Calculated properties

We ran rSCAN on TaHf2C3 (I4/mmm, #139) and found that its atomic volume is 12.0 Å3/atom.
When W2NiLi2O8 (P-1, #2) (-1% biaxial strain in the (010) plane) is calculated with PBEsol, the atomic volume is 10.0 Å3/atom. In experiments on unstrained W2NiLi2O8 (P-1), the volume is 10.34 Å³/atom (diffraction).